DFT results

TiZr2C3 (Immm) was studied in PBE, where its avg. distance from Ti to its 6 NNs equals 2.266 Å.

Within PBEsol, a Nb-for-Ti substitution (NbTi) in PdTiSi2 (P21/m) (25% Nb doping) is found to have an a-axis lattice constant of 4.861 Å, a lattice constant b of 3.497 Å, a c lattice constant of 6.949 Å, a doped-site bond distance d_avg, averaged over the 7 nearest neighbours of 2.644 Å and a volumetric strain based on volume per atom of 0.402 %.

A Mo-for-Ta substitution (MoTa) in Ta4BC (P4/mcc) (site fraction 1/16) was studied in PBEsol (remark: doubtful: the cells may differ in a second way, such as a distortion that only some of them made, so their differences needn't come from the stated change), where its N(E) within ~0.4 eV of E_F equals 0.431 states/eV per atom.

Nb2SrBa3O9 (P-3m1) was studied in PW91, where its calculated energy gap equals 3.00 eV.

The (010) facet of ordered Ge0.5Si0.5O2 (Cmmm) (9.2-Å-thick slab) was studied in LDA, where its calculated energy gap equals 1.93 eV.

ordered In0.5Ga0.5Se0.5Te0.5 (R3m) was studied in r²SCAN+D3(BJ), where its E_f equals -0.47 eV/atom.

Within PBEsol, the (11-20) surface of Al2B3As5 (R3m) (3.6 Å film) is found to have a valence band maximum below the vacuum level of 5.52 eV.

A neutral Bi-on-Te antisite defect (BiTe) (site 3 of 4) in BiSb3S2Te4 (Cm) (periodic cell with 30 atoms) was studied in r²SCAN+D4, where its calculated largest energy gap near the Fermi level equals 0.919 eV and its calculated gap between the highest occupied and lowest unoccupied levels equals 0.000 eV.

Within PBEsol, neutral O at an interstitial site (O_i) in hexagonal close-packed Ti (periodic cell with 36 atoms) is found to have a N(E) within ~0.4 eV of E_F of 1.218 states/eV per atom.

An O-for-P substitution (OP) in BP (R3m) (site fraction 1/25) was studied in r²SCAN+rVV10, where its a-axis lattice constant equals 3.175 Å, its c lattice constant equals 11.14 Å, its doped-site bond distance d_avg, averaged over the 3 nearest neighbours equals 1.562 Å and its volumetric strain based on volume per atom equals -2.769 %.

Within PBE, a freestanding sheet of MoTeSe (remark: doubtful) is found to have a valence band maximum below the vacuum level of 5.12 eV.

Within r²SCAN, Cs2O (R-3m) (remark: doubtful: it includes the strain energy of another functional's geometry) is found to have an E_f of -1.13 eV/atom. As measured, Cs2O (R-3m) has a formation enthalpy of -82.1 kcal/mol (298 K).

Within PBE+D3(BJ), ordered Ga0.2Al0.8As0.8P0.2 (I-4) is found to have a hole effective mass m_h* harmonically averaged over directions of 0.238 m_e.

The (001) facet of LuN (Fm-3m) (14.1-Å-thick slab) was studied in MACE-MPA-0 (machine-learned potential), where its E_surf equals 1.13 J m⁻².

A neutral Ga-on-In antisite (next to 3 As and 1 P) in In3Ga2P3As2 (Cm) (30-atom cell) was studied in HSE06, where its calculated largest energy gap near the Fermi level equals 0.795 eV and its calculated gap between the highest occupied and lowest unoccupied levels equals 0.795 eV.

Within r²SCAN, the (100) facet of NiCoGeSi (P21) (13.7-Å-thick slab) (remark: doubtful: it includes the strain energy of another functional's geometry) is found to have an E_surf of 1.25 J m⁻².

Within PBEsol, a neutral vacancy on the N sublattice (VN) (next to 6 Sc) in TiSc3N4 (Pm-3m) (periodic cell with 32 atoms) is found to have a N(E) within ~0.4 eV of E_F of 0.216 states/eV per atom.

A neutral vacancy on the Ti sublattice (VTi) in TiO2-II (Pbcn) (periodic cell with 24 atoms) was studied in PBE, where its M_tot per cell equals 4.001 μ_B and its highest spin magnetic moment among all atomic sites equals 0.554 μ_B.

A freestanding sheet of ordered In0.5Ga0.5S was studied in PBE, where its E_mix (reference: GaS and InS sheets of the same type) equals 11.36 meV atom⁻¹.

MoGeSi (Pmn21) was studied in PBE, where its cell volume per atom equals 15.1 Å³/atom.

Within r²SCAN, the (11-20) facet of CoRh (R-3m) (6.5-Å-thick slab) (remark: doubtful: it includes the strain energy of another functional's geometry) is found to have an E_surf of 2.27 J m⁻².

The (110) surface of TaW (Cmme) (7.9 Å film) was studied in r²SCAN, where its mean nearest-neighbour (NN) spacing equals 2.640 Å, its geometric slab thickness excluding atomic radii equals 6.463 Å and its shortest interatomic distance equals 2.525 Å.

Within PBEsol, the (100) surface of orthorhombic PtSi (Pnma) (13.9 Å film) is found to have an E_vac − E_F of 5.06 eV. When PtSi (Pnma) is measured, the work function is 5.4 eV (approximate mid-value of reported values).

The (11-20) surface of MnCu (R-3m) (7.7 Å film) was studied in PBE (remark: not the ground state), where its E_vac − E_F equals 3.90 eV.

Within LDA, the (010) facet of NbTiB2 (Amm2) (9.8-Å-thick slab) (remark: doubtful: it includes the strain energy of another functional's geometry) is found to have an E_surf of 3.88 J m⁻².

Within AM05, RuWO4 (Cmmm) is found to have a N(E) within ~0.2 eV of E_F of 0.481 states/eV per atom.

Within LDA, the (100) facet of ordered MgS0.8Te0.2 (I-4m2) (8.3-Å-thick slab) is found to have a valence band maximum below the vacuum level of 5.25 eV.

Within PBEsol, the (010) facet of NbAs2 (C2/m) (3.4-Å-thick slab) (remark: doubtful: it includes the strain energy of another functional's geometry) is found to have an E_surf of 1.43 J m⁻².

A P-for-C substitution (PC) in NbTaCN (P-6) (11.1% P doping) was studied in r²SCAN, where its N(E) within ~0.4 eV of E_F equals 0.253 states/eV per atom.

A neutral vacancy on the O sublattice (VO) (site 5 of 8) in ordered Mg0.5Zn0.5O (Cm) (periodic cell with 32 atoms) was studied in r²SCAN, where its calculated largest energy gap near the Fermi level equals 1.962 eV and its calculated gap between the highest occupied and lowest unoccupied levels equals 1.962 eV. In the lab, Mg0.5Zn0.5O (alloy, P63mc) shows a band gap of 4.5 eV (film).

Within HSE06, the (11-20) facet of AlIn2As2Sb (P3m1) (4.3-Å-thick slab) is found to have a CBM depth below vacuum of 3.37 eV.

Within HSE06@PBE, a freestanding sheet of ordered In0.5Ga0.5S0.5Se0.5 (P3m1) (1-layer slab) is found to have a valence band maximum below the vacuum level of 6.39 eV.